Crystal	Space group	Method	B$_0$ [GPa]	experiment
intermetallic Mn$_2$Rh	I4/mmm	r²SCAN+rVV10	139	-
NbPtGe	Pnma	GGA-PBEsol	215	-
AlTeI	Pnma	r²SCAN+rVV10	18	-
hexagonal close-packed nickel	-	r²SCAN	214	Ni (Fm-3m): bulk modulus = 177.3 GPa (soft)
Sm2Fe15Co2	Cm	r²SCAN	136	-
intermetallic MgPd$_2$In$_3$	Fd$\bar{3}$m	r²SCAN	73	-
Ta4Co3	P6/mmm	r²SCAN+rVV10	223	-
calcium palladium oxide (CaPd$_2$O$_4$)	I4$_1$/a	r²SCAN	107	-
intermetallic Mg$_5$Ag$_4$	P6$_3$/mcm	r²SCAN	64	-
intermetallic PrNi$_5$Sn	P6$_3$/mmc	r²SCAN	144	-
cesium silver zirconium telluride (Cs$_2$Ag$_2$ZrTe$_4$)	C222	r²SCAN+rVV10	23	-
Zr$_3$ON	C2/m	r²SCAN	185	-
Y$_4$N$_2$Te$_2$S	C2/m	r²SCAN+rVV10	68	-
NbS3-HP	P21/m	r²SCAN+D4	43	-
magnesium molybdenum oxide (Mg$_3$MoO$_6$)	R3	r²SCAN	150	-
intermetallic Nb$_3$Ga$_2$	P4/mbm	r²SCAN	179	-
copper palladium sulfide (CuPdS$_2$)	Pmna	r²SCAN	96	-
intermetallic Li$_3$BaAg	P6$_3$/mmc	r²SCAN+rVV10	18	-
β-NaFeO2-type lithium selenogallate	-	r²SCAN+rVV10	41	-
intermetallic ThFe$_5$	P6/mmm	r²SCAN	129	-
intermetallic TiW$_3$	Immm	r²SCAN	256	-
intermetallic MnGa$_2$	P4/mmm	r²SCAN	84	-
SrInBi	Pnma	r²SCAN+rVV10	31	-
barium iron nitride (Ba$_3$Fe$_3$N$_5$)	P$\bar{1}$	r²SCAN	76	-
L10 CuAu	-	r²SCAN+rVV10	168	CuAu (alloy, Fm-3m): bulk modulus = 163 GPa ((C11+2C12)/3 from measured elastic constants)
intermetallic Ac$_2$Au$_3$Zn	Fmmm	r²SCAN	75	-
MgSiSb2	I-42d	r²SCAN+rVV10	50	-
Li$_2$ZnGeTe$_4$	I$\bar{4}$	r²SCAN	29	-
W$_7$Sb(P$_2$O$_7$)$_8$	P$\bar{1}$	r²SCAN+U	61	-
yttrium aluminum selenide (YAlSe$_3$)	P2$_1$/c	r²SCAN+rVV10	43	-
cubic gadolinium(III) oxide	-	r²SCAN	142	bulk modulus = 118 GPa (C-type cubic, Birch-Murnaghan fit with B0' = 13.9, high-pressure XRD)
magnesium manganese oxide (Mg$_3$MnO$_4$)	C2/m	r²SCAN+U	164	-